compound, symmetry, case, theory, remark, result, lab value
monoclinic KSn₂Ge₃, "C2/m, monoclinic", -, DFT (r2SCAN), -, density 5.08 g/cm³; energy above competing phases 81 meV/atom; cohesive energy 3.22 eV/atom; states at Fermi level 0.21 per eV per atom, -
tetragonal NaLi₅Cu₄Be₅Sn₄SiS₂₀, "I4̄, tetragonal", -, r2SCANh, -, theoretical band gap 2.68 eV, -
orthorhombic MgRhIr₂O₈ (010), "Immm, orthorhombic", -, DFT (r2SCAN), -, work function 6.47 eV, -
trigonal SrZr₂ON₂, "P3̄m1, trigonal", -, DFT (r2SCAN), -, volume 13.7 Å³/atom, -
hexagonal MgZnBeTe₃ (101̄0), "P6₁, hexagonal", -, r2SCAN+rVV10, -, surface energy 0.43 J/m2, -
orthorhombic Ac₂AlP₃, "Pnma, orthorhombic", -, "the study of doping limits (r2SCAN, against HSE06's band edges)", -, p-type doping limit above the valence-band top 0.08 eV; n-type doping limit below the conduction-band bottom -1.38 eV, -
orthorhombic Pt₂TlSi (001), "Pmmn, orthorhombic", -, DFT-PBEsol, -, surface energy 0.61 J/m2, -
tetragonal ordered Cs₀.₂₅Na₀.₇₅Li₃GeO₄, "I4/m, tetragonal", -, DFT (r2SCAN), -, electronic permittivity by r2SCAN 2.79, -
rhombohedral KHf₁₂B₁₆Bi₇, "R3m, rhombohedral", -, r2SCAN+rVV10, -, shear modulus 46 GPa; Young's modulus 112 GPa, -
rhombohedral Ba₃BeO₄, "R3̄c, rhombohedral", -, hybrid DFT (HSE06), -, theoretical least direct gap 4.34 eV; theoretical band gap with spin-orbit coupling 4.24 eV, -
Ti2WN4, Cmmm, -, DFT (r2SCAN), -, volume 10.7 Å³/atom, -
tetragonal La₂Mo₃S₁₂ (001), "P4̄2₁m, tetragonal", -, DFT (r2SCAN), -, surface energy 0.18 J/m2, -
RbCdCl3, Pnma, -, hybrid DFT (HSE06), -, theoretical least direct gap 3.64 eV; theoretical band gap with spin-orbit coupling 3.63 eV, -
trigonal Hf₃PdPtAuAl₂Sb, "P3m1, trigonal", -, hybrid DFT (HSE06), -, theoretical band gap 0.65 eV, -
triclinic Ca₄Sc₇HfZr₄AsS₂₃, "P1, triclinic", -, r2SCAN+rVV10, -, formation energy -2.08 eV/atom, -
GaAs, P42/mnm, -, hybrid DFT (HSE06), -, volume 24.2 Å³/atom, GaAs (F-43m): volume = 22.59 Å³/atom (diffraction)
monoclinic Ag₂Hg₂SiSe₃S₂, "P2₁, monoclinic", -, DFT (r2SCAN), -, density 6.29 g/cm³; energy above competing phases 32 meV/atom; cohesive energy 2.83 eV/atom, -
rhombohedral Zr₃N₄, "R3̄m, rhombohedral", -, DFT (r2SCAN), -, volume 12.3 Å³/atom, Zr3N4 (I-43d): volume = 10.94 Å³/atom (diffraction)
triclinic Ca₁₇CuMo₆O₃₅F (001), "P1, triclinic", -, DFT (r2SCAN), may be polar, surface energy 0.97 J/m2, -
FeSn(BO3)2, R-3, -, DFT (r2SCAN), -, volume 9.8 Å³/atom, -
orthorhombic HfNbBC (111), "Cmcm, orthorhombic", -, the study of adsorption in HSE06 (starting from r2SCAN's structures), -, adsorption energy of H by HSE06 -0.69 eV, -
orthorhombic ThSe₂, "Pnma, orthorhombic", -, r2SCAN+rVV10, -, formation energy -2.04 eV/atom, -
rhombohedral Mn₃Co₂As₅ (011̄8), "R3̄m, rhombohedral", -, RPBE, -, adsorption energy of H by RPBE 0.13 eV; adsorption energy of S by RPBE 0.06 eV; adsorption energy of H less that of S by RPBE 0.06 eV, -
tetragonal Mn₅Ge₃, "I4/mcm, tetragonal", -, DFT (r2SCAN), -, formation energy -0.17 eV/atom, -
orthorhombic perovskite SrTcO₃, "Pnma, orthorhombic", -, DFT (r2SCAN), -, shear modulus 80 GPa; Young's modulus 210 GPa, -
Ti5Te4, I4/m, -, DFT (r2SCAN), -, bulk modulus 41 GPa, -
tetragonal Y₂ZrN₃, "I4/mmm, tetragonal", -, DFT (r2SCAN), -, formation energy -1.94 eV/atom, -
half-Heusler ScNiSb, F-43m, neutral Ni vacancy, DFT (r2SCAN), -, change of the net moment by a vacancy 0.00 μB, -
γ-Si₃N₄, "Fd3̄m, cubic", -, DFT (r2SCAN), -, density 4.03 g/cm³; energy above competing phases 161 meV/atom; cohesive energy 5.86 eV/atom, "density = 3.93 g/cm³ (γ, structural data); Si3N4 (hexagonal): cohesive energy = 5.93 eV per atom (atomization energy from thermochemical data at 298 K)"
anatase-type ZrO₂, -, -, DFT (r2SCAN), -, density 4.75 g/cm³; cohesive energy 7.48 eV/atom, "ZrO2 (monoclinic, P21/c): density = 5.83 g/cm³ (theoretical (fully dense)); ZrO2 (phase not stated): cohesive energy = 7.573 eV per atom (heats of formation)"
hexagonal YNi₂Cu₃, "P6/mmm, hexagonal", -, DFT (r2SCAN), -, shear modulus 63 GPa; Young's modulus 165 GPa, -
trigonal ScAl₂SiSe₄, "P3̄m1, trigonal", -, hybrid DFT (HSE06), -, volume 26.2 Å³/atom, -